Q: What does DFT-PBE give for Hf3ZrO8 (space group P-42m)?
A: The mean atomic volume is 11 Å³ per atom.

Q: What does DFT-PBE give for TaRuCoAl (space group P4mm) (+1.5% biaxial strain in the (001) plane)?
A: The mean atomic volume is 14 Å³ per atom.

Q: What does DFT-PBEsol give for ZrTi2N3 (space group I4/mmm)?
A: The mean atomic volume is 10 Å³ per atom.

Task: estimate the DFT-PBE result for potassium mercury antimonide (KHgSb) (space group P63/mmc, no. 194).
Answer: mean atomic volume 36 Å³ per atom

Q: What does PBE+D3(BJ) give for ordered AlSe0.75S0.25 (space group P3m1, no. 156) (+0.8% (0001) biaxial strain)?
A: The mean atomic volume is 24 Å³ per atom.

Q: What does MACE-MPA-0+D3(BJ) (machine-learned potential) give for ordered Mg0.2Zn0.8O (space group R3m, no. 160) (+3% (0001) biaxial strain)?
A: The mean atomic volume is 13 Å³ per atom.

Task: estimate the DFT-r2SCAN result for calcium copper oxide (CaCu2O2) (space group I41/amd, no. 141) (under uniaxial strain of +0.8% in the [110] direction).
Answer: mean atomic volume 13 Å³ per atom

Q: What does rigid-ion Morse (force field) give for BaCaZr2O6 (space group Imm2) (-2.25% uniaxial strain along [100])?
A: The mean atomic volume is 14 Å³ per atom.

Task: estimate the DFT-PBEsol result for ZrO2 (space group P42/nmc) (at 3 GPa).
Answer: mean atomic volume 11 Å³ per atom
Experiment gives ZrO2 (P42/nmc) at ambient pressure a volume of 11.16 Å³/atom (diffraction).

Task: estimate the DFT-PBE result for titanium molybdenum nitride (TiMoN) (space group P21/c, no. 14).
Answer: mean atomic volume 12 Å³ per atom

Q: What does DFT (LDA) give for cadmium cobalt fluoride (CdCoF4) (space group P4/mmm, no. 123)?
A: The mean atomic volume is 11 Å³ per atom.

Task: estimate the DFT-PBEsol result for lithium aluminum sulfide (LiAlS2) (space group P3m1, no. 156) (+1.5% (0001) biaxial strain).
Answer: mean atomic volume 20 Å³ per atom

Q: What does optB88-vdW give for ordered Mo0.5W0.5S2 (space group P-6m2, no. 187) (+2% (0001) biaxial strain)?
A: The mean atomic volume is 19 Å³ per atom.

Task: estimate the PET-MAD-S 1.6 (machine-learned potential) result for CuGe3Te4 (space group Cmmm, no. 65) (at 4 GPa).
Answer: mean atomic volume 23 Å³ per atom

Q: What does PET-OMat-S (machine-learned potential) give for silver copper tantalum oxide (AgCuTa2O6) (space group R32, no. 155)?
A: The mean atomic volume is 12 Å³ per atom.

Q: What does GFN1-xTB (tight binding) give for B5N3As2 (space group Imm2, no. 44)?
A: The mean atomic volume is 9 Å³ per atom.

Task: estimate the r²SCAN+D3(BJ)-ATM result for LaBiAl2O6 (space group R32) (+1% biaxial strain in the (0001) plane).
Answer: mean atomic volume 11 Å³ per atom

Q: What does DFT (LDA) give for SnSiO4 (space group Cmmm)?
A: The mean atomic volume is 10 Å³ per atom.

Task: estimate the PET-OMat-S (machine-learned potential) result for Na2CaNI (space group P4/mmm).
Answer: mean atomic volume 23 Å³ per atom

Q: What does AM05 give for rhombohedral Al4C3 (space group R-3m)?
A: The mean atomic volume is 12 Å³ per atom.
Experiment gives it a volume of 11.42 Å³/atom (diffraction).

Task: estimate the PBE+D3 result for silver copper aluminum sulfide (AgCuAl2S4) (space group I-4, no. 82).
Answer: mean atomic volume 19 Å³ per atom

Q: What does PET-OMAD-S (machine-learned potential) give for V5B2Si (space group I4/mcm, no. 140)?
A: The mean atomic volume is 11 Å³ per atom.
When it is measured, the volume is 11.38 Å³/atom (diffraction).

Task: estimate the PET-OMat-S (machine-learned potential) result for Zr2Nb3C2N3 (space group R3m) (+1% biaxial strain in the (11-20) plane).
Answer: mean atomic volume 12 Å³ per atom

Q: What does DFT-PBE give for D022 TaAl3 (under uniaxial strain of -2% in the [001] direction)?
A: The mean atomic volume is 16 Å³ per atom.
When unstrained TaAl3 (I4/mmm) is measured, the volume is 15.75 Å³/atom (293 K, diffraction).

Task: estimate the DFT-r2SCAN result for cesium silver fluoride (CsAgF3) (space group I4/mcm, no. 140) (-1.2% (100) biaxial strain).
Answer: mean atomic volume 17 Å³ per atom
When unstrained CsAgF3 (I4/mcm) is measured, the volume is 17.94 Å³/atom (diffraction).

Task: estimate the MACE-MPA-0 (machine-learned potential) result for lithium mercury silicide (LiHg2Si2) (space group P4/mbm, no. 127).
Answer: mean atomic volume 20 Å³ per atom

Q: What does PET-MAD-S 1.6 (machine-learned potential) give for hafnium cobalt nickel silicide (HfCoNiSi2) (space group I-4m2, no. 119)?
A: The mean atomic volume is 13 Å³ per atom.

Task: estimate the DFT-PBEsol result for hafnium zirconium niobium oxide (HfZr2NbO8) (space group P-4m2, no. 115) (-3% (110) biaxial strain).
Answer: mean atomic volume 10 Å³ per atom

Task: estimate the DFT-PBEsol result for K3B2Nb3O12 (space group P31m, no. 157) (+1.6% (0001) biaxial strain).
Answer: mean atomic volume 13 Å³ per atom
In experiments on unstrained K3B2Nb3O12 (P31m), the volume is 13.16 Å³/atom (diffraction).

Task: estimate the PET-OMAD-S+D3(BJ) (machine-learned potential) result for SbBr3 (space group R-3, no. 148).
Answer: mean atomic volume 31 Å³ per atom
Experiment gives SbBr3 (P212121) a volume of 34.39 Å³/atom (diffraction).

Q: What does EAM (force field) give for AgCu2Co2 (space group R3m)?
A: The mean atomic volume is 13 Å³ per atom.

Task: estimate the PET-OMAD-S (machine-learned potential) result for B3P2N (space group Cmc21, no. 36).
Answer: mean atomic volume 9 Å³ per atom